First-principles data

| Crystal | Space group | Case | Method | Remark | Result | experimental value |
|---|---|---|---|---|---|---|
| tetragonal RuFeSi₄ (ruthenium iron silicide) | P4/mmm | - | PBE | - | calculated E_g 0.00 eV | - |
| orthorhombic intermetallic CoPt₂Ni | Pmmm | - | PBEsol | - | net spin moment 0.84 μB per atom | - |
| tetragonal Cr₂As (chromium arsenide) | P4/nmm | (001) biaxial strain, ε = -2% | LDA | - | mean atomic volume 12.0 Å3/atom | unstrained Cr2As (P4/nmm): volume 13.64 Å³/atom (diffraction) |
| rhombohedral Hg₂SeTe | R3̄m | - | PBEsol | - | mean atomic volume 25.0 Å3/atom | - |
| hexagonal CrFeNi₂P₂ (chromium iron nickel phosphide) | P6̄2m | - | PBE | - | cell parameter a 5.817 angstrom; lattice parameter c 6.913 angstrom; mass per unit volume 7.063 g cm⁻³; mean nearest-neighbour (NN) spacing 2.254 angstrom; shortest Cr–neighbor distance in the first coordination shell 2.356 angstrom; longest center-to-vertex distance in the Cr coordination polyhedron 2.703 angstrom | - |
| rhombohedral MgSnCSe | R3m | under uniaxial strain of -1.6% in the [112̄0] direction | RPBE | - | mean atomic volume 23.1 Å3/atom | - |
| AlNO4 | P3221 | - | PBE | - | mass per unit volume 2.832 g cm⁻³; mean nearest-neighbour (NN) spacing 1.449 angstrom; cell parameter a 4.492 angstrom; lattice parameter c 10.57 angstrom; average of the 4 shortest interatomic distances from the N site 1.380 angstrom | - |
| Si7C3 | Imm2 | at 8 GPa | PBEsol | - | N(E) within ~0.2 eV of E_F 0.235 states/eV per atom | - |
| tetragonal YSc₂InN₄ (yttrium scandium indium nitride) | P4mm | at a pressure of 2.5 GPa | revPBE | - | hole eff. mass (directional harmonic avg.) 0.395 mₑ | - |
| tetragonal Al₃P₂As | I4̄m2 | - | PBEsol | - | speed of sound (shear waves, polycrystal) 3.920 km/s; Debye temperature from elastic constants 469.1 K | - |
| rhombohedral SiSn | R3̄m | - | SevenNet-0 (machine-learned potential) | - | lowest zone-centre optic mode frequency (negative when imaginary) 62.97 cm-1 | - |
| InAsO4 | Cmmm | - | PBE | doubtful: the gap is so narrow that the bands may be crossed or inverted | calculated lowest direct band-gap energy E_dir 0.567 eV | - |
| orthorhombic SnSi₂O₆ | C222 | at a pressure of 7.5 GPa | PBE | - | longest center-to-vertex distance in the Sn coordination polyhedron 1.931 angstrom; volumetric strain -9.538 % | - |
| Ge2ZrTiO6 | I4mm | - | PBE | - | CBM effective mass 0.43 mₑ | - |
| trigonal InGaN₂ (indium gallium nitride) | P3m1 | at a pressure of 6 GPa | PBEsol | without LO-TO splitting | highest Γ-point phonon frequency 679 cm-1 | - |
| Cd2HgSSe2 | I-4m2 | - | PBE | - | E_f -0.49 eV per atom | - |